DFT results

crystal, symmetry, system, theory, mean atomic volume [Å³ per atom], experiment
omega-titanium, -, at 12 GPa, DFT (LDA), 14.6, Ti (P63/mmc) at ambient pressure: volume 17.66 Å³/atom (diffraction)
A15 trimolybdenum silicide, Pm-3n, -, DFT-PBEsol, 14.4, volume 14.64 Å³/atom (diffraction)
Al1 As3 B1 Ga1, P3m1, +1% biaxial strain in the (11-20) plane, PET-OMat-S (machine-learned potential), 20.7, -
fluorite-type niobium dihydride, -, -, DFT (r2SCAN), 7.8, volume 7.92 Å³/atom (diffraction)
dolomite-type SrB2SnO6, R-3, -, DFT-PBE, 12.3, volume 11.82 Å³/atom (diffraction)
wurtzite InN, P63mc, +4.5% biaxial strain in the (0001) plane, DFT-PBE, 17.2, unstrained InN (P63mc): volume 15.39 Å³/atom (diffraction)
N2 V1 Zr1, R-3m, -, PET-OMAD-S (machine-learned potential), 10.1, -
B2 RuAl, Pm-3m, -, DFT-PBE, 13.6, volume 13.39 Å³/atom (diffraction)
zincblende gallium phosphide, F-43m, at 0.5 GPa, DFT (r2SCAN), 20.4, GaP (F-43m) at ambient pressure: volume 20.24 Å³/atom (diffraction)
LiBaF3, Pm-3m, -, DFT-PBEsol, 12.4, -
β-cristobalite silica, I-42d, -, revPBE+D3(BJ), 14.1, SiO2 (P3221): volume 12.57 Å³/atom (diffraction)
rock-salt PbSe, Fm-3m, -1% uniaxial strain along [001], GFN1-xTB (tight binding), 25.7, "unstrained PbSe (Fm-3m): volume 28.45 Å³/atom (120 K, diffraction)"